B11 TiAu (P4/nmm, No. 129) by DFT-r2SCAN -> lattice constant a 3.327 Å, lattice constant c 6.083 Å [expt.: a = 3.335, c = 6.028 Å]
Y-doped polar orthorhombic ZrO2 (Pca2₁) with Y on 6.25% of cation sites and charge-compensating vacancies on 1.56% of O sites, (001) film, ε_xx = ε_yy = -2%, single SQS cell (Zr30Y2O63) by DFT (LDA) (remark: not checked against measurements) -> lattice constant a 5.116 Å, lattice constant b 4.931 Å, lattice constant c 5.135 Å
Heusler LuPd2In by DFT-r2SCAN -> lattice constant a 6.663 Å [expt.: a = 6.635 Å (powder X-ray diffraction)]
body-centered cubic Tl by DFT-r2SCAN (remark: the lattice has imaginary phonons at 295 K in one or more functionals) -> lattice constant a 3.917 Å [expt.: a = 3.882 Å (β, bcc, phase stable above 230 C)]
wurtzite AlN co-doped with Zn (8.33% of cation sites) and Hf (8.33% of cation sites), (0001) film, ε_xx = ε_yy = +2%, single SQS cell (Al40Zn4Hf4N48) by DFT-PBEsol (remark: not checked against measurements) -> lattice constant a 3.232 Å, lattice constant c 4.929 Å
wurtzite AlN with Si on 6.25% of the cation sites and compensating vacancies on 2.08% of the cation sites, (0001) film at +2% biaxial strain, one quasi-random Al44Si3N48 cell by DFT-PBEsol (remark: not checked against measurements) -> lattice constant a 3.166 Å, lattice constant c 4.912 Å
LuRu (Pm-3m, No. 221) by DFT-PBEsol -> lattice constant a 3.2857 Å [expt.: a = 3.329 Å (diffraction)]
TiO2 (anatase, 16 f.u.) with Al on 1 of the Ti sites and 1 Li in interstitial positions, lowest-energy configuration found, zero stress, space group C2, axes of the ideal anatase cell with a ≤ b by DFT-PBEsol (remark: not checked against measurements) -> lattice constant a 3.780 Å, lattice constant b 3.780 Å, lattice constant c 9.483 Å, volume per formula unit 33.86 Å³, largest deviation of a cell angle from 90° 0.1 degrees
Ba-doped SrTiO3 perovskite (4 Ba replacing Sr per 8 f.u.), one quasi-random cell, (001) film at +2% biaxial strain, space group Ama2, pseudocubic axes a ≤ b by r2SCAN+rVV10 (remark: not checked against measurements; for one orientation of the dopants) -> lattice constant a 4.029 Å, lattice constant b 4.029 Å, lattice constant c 3.887 Å, volume per formula unit 63.10 Å³, mean bond angle at the anions that join octahedra 171.5 degrees
ThSi2-type BaGe2 (I41/amd) by DFT-r2SCAN -> lattice constant a 4.796 Å, lattice constant c 14.716 Å [expt.: a = 4.755, c = 14.73 Å (alpha-ThSi2 type, high-pressure phase, X-ray diffraction)]
wurtzite Al0.75Sc0.25N doped with Si (18.8% of cation sites), charge-compensated by cation vacancies (6.25% of cation sites), relaxed lattice parameters and positions (zero stress), one Al24Sc12Si9N48 SQS, no configurational averaging by DFT-PBEsol (remark: not checked against measurements) -> lattice constant a 3.233 Å, lattice constant c 4.826 Å
GaN in the NaCl (B1) structure containing 16.7% zinc and 8.33% tantalum on the metal sites, relaxed lattice parameters and positions (zero stress), one Ga36Zn8Ta4N48 SQS, no configurational averaging by DFT-PBEsol (remark: not checked against measurements) -> lattice constant a 4.267 Å
layered hexagonal phase of ZnO with a magnesium cation fraction of 41.7%, constrained to stay flat, relaxed lattice parameters and positions (zero stress), one Zn28Mg20O48 SQS, no configurational averaging by r2SCAN+rVV10 (remark: not checked against measurements) -> lattice constant a 3.447 Å, lattice constant c 4.306 Å
Sc-substituted wurtzite GaN (16.7% cation-site substitution), (0001) film, ε_xx = ε_yy = -3%, single SQS cell (Ga40Sc8N48) by DFT (LDA) (remark: not checked against measurements) -> lattice constant a 3.112 Å, lattice constant c 5.272 Å
YMgAl (P-62m, No. 189) by DFT-r2SCAN -> lattice constant a 7.367 Å, lattice constant c 4.543 Å
Mg-Hf co-doped h-BN-like GaN (8.33% Mg, 8.33% Hf of cation sites), constrained to be planar, relaxed lattice parameters and positions (zero stress), one Ga40Mg4Hf4N48 SQS, no configurational averaging by DFT (LDA) (remark: not checked against measurements) -> lattice constant a 3.338 Å, lattice constant c 4.609 Å
wurtzite Al0.500Mg0.250Hf0.250N, 180° domain wall, (10-10) wall plane, zigzag IDB*, single disorder realization, 216 sites by r2SCAN+rVV10 -> lattice constant a (of a single domain) 3.316 Å, lattice constant c (of a single domain) 5.001 Å
Be-doped zincblende AlN (6.25% cation substitution) with charge-compensating vacancies on 2.08% of the N sites, relaxed lattice parameters and positions (zero stress), one Al45Be3N47 SQS, no configurational averaging by DFT (LDA) (remark: not checked against measurements) -> lattice constant a 4.331 Å
Na2CdPb (F-43m, No. 216) by DFT-PBEsol -> lattice constant a 7.349 Å [expt.: a = 7.39 Å (diffraction)]
Mg-doped polar orthorhombic Hf0.5Zr0.5O2 (Pca2₁) with Mg on 3.12% of cation sites and charge-compensating vacancies on 1.56% of O sites, (001) film, ε_xx = ε_yy = 0%, single SQS cell (Zr16Hf15MgO63) by DFT-r2SCAN (remark: not checked against measurements) -> lattice constant a 5.258 Å, lattice constant b 5.049 Å, lattice constant c 5.089 Å
wurtzite AlN alloyed with Si at 4.17% of the metal sites and C at 4.17% of the non-metal sites, relaxed lattice parameters and positions (zero stress), one Al46Si2C2N46 SQS, no configurational averaging by DFT-r2SCAN (remark: not checked against measurements) -> lattice constant a 3.107 Å, lattice constant c 4.980 Å
Y-substituted wurtzite Al0.67Sc0.33N (16.7% cation-site substitution), (0001) film, ε_xx = ε_yy = -1%, single SQS cell (Al24Sc16Y8N48) by r2SCAN+rVV10 (remark: not checked against measurements) -> lattice constant a 3.370 Å, lattice constant c 5.083 Å
wurtzite AlN with Sc on 33.3% of the cation sites, with the dopants confined to every second basal plane, stress-free, Al32Sc16N48 cell by DFT-HSE06 -> lattice constant a 3.253 Å, lattice constant c 5.066 Å
Pca2₁ Hf0.25Zr0.75O2 with 6.25% Ce on the cation sites, relaxed lattice parameters and positions (zero stress), one Zr23Hf7Ce2O64 SQS, no configurational averaging by r2SCAN+rVV10 -> lattice constant a 5.280 Å, lattice constant b 5.078 Å, lattice constant c 5.101 Å